Within r²SCAN+rVV10, GaSiSb [Imm2] is found to have a ΔH_f of 0.0 eV per atom. Within GGA-PBEsol, Ti4O [Cmce] is found to have a ΔH_f of -1.2 eV per atom. Within r²SCAN, AgInS2 [R-3m] is found to have a ρ_calc of 5.96 g/cm3 and an energy above the lowest-energy combination of other phases of 47 meV atom⁻¹. Measurements on AgInS2 (chalcopyrite, I-42d) find a density of 4.97 g/cm³. Within r²SCAN+U, MnLi2GeO4 [Pmn2_1] is found to have a ρ_calc of 3.83 g/cm3 and an energy above the lowest-energy combination of other phases of -29 meV atom⁻¹. barium metasilicate [Pbcm] was studied in r²SCAN, where its ρ_calc equals 4.89 g/cm3 and its cohesive energy of the solid equals 6.23 eV per atom. In experiments on BaSiO3 (monoclinic), the density is 4.4 g/cm³. Sc6Mn3Ni6Ir2Ga [P-3m1] was studied in r²SCAN, where its ρ_calc equals 7.73 g/cm3, its cohesive energy of the solid equals 4.95 eV per atom and its electronic DOS g(E_F) equals 0.845 per eV per atom. Within r²SCAN+U, ZrFe2Ag2O5 [P1] is found to have a net magnetization of 0.0 μ_B/atom. Ga5As3P2 [C2] was studied in HSE06, with r²SCAN's spin-orbit correction, where its computed absorber band gap in the cell equals 1.77 eV. When GaAs0.6P0.4 (alloy, F-43m) is measured, the band gap is 1.91 eV (300 K). hohmannite (Fe2O(SO4)2·8H2O) [P-1] was studied in r²SCAN+U+rVV10, where its computed smallest valence-to-conduction band separation at the same k-point equals 3.07 eV. Within r²SCAN, Mn3MoC [P-4m2] is found to have a shear elastic modulus of 91 GPa and a tensile modulus of 212 GPa. Within r²SCAN+DMFT at 600 K with a fixed double counting, PtNiCo2 [Ama2] is found to have a magnetic-ion share of the DMFT DOS at the gap edge where that share is smaller (0 if gapless or if a wide band sets the gap) of 0.00 %. Within AFQMC on cohesion (with the RPA's size correction), LiBe2AlO4 [P3m1] is found to have an E_coh (AFQMC) of 5.92 eV per atom and a proportion of the cohesion energy arising from correlation effects of 27 %.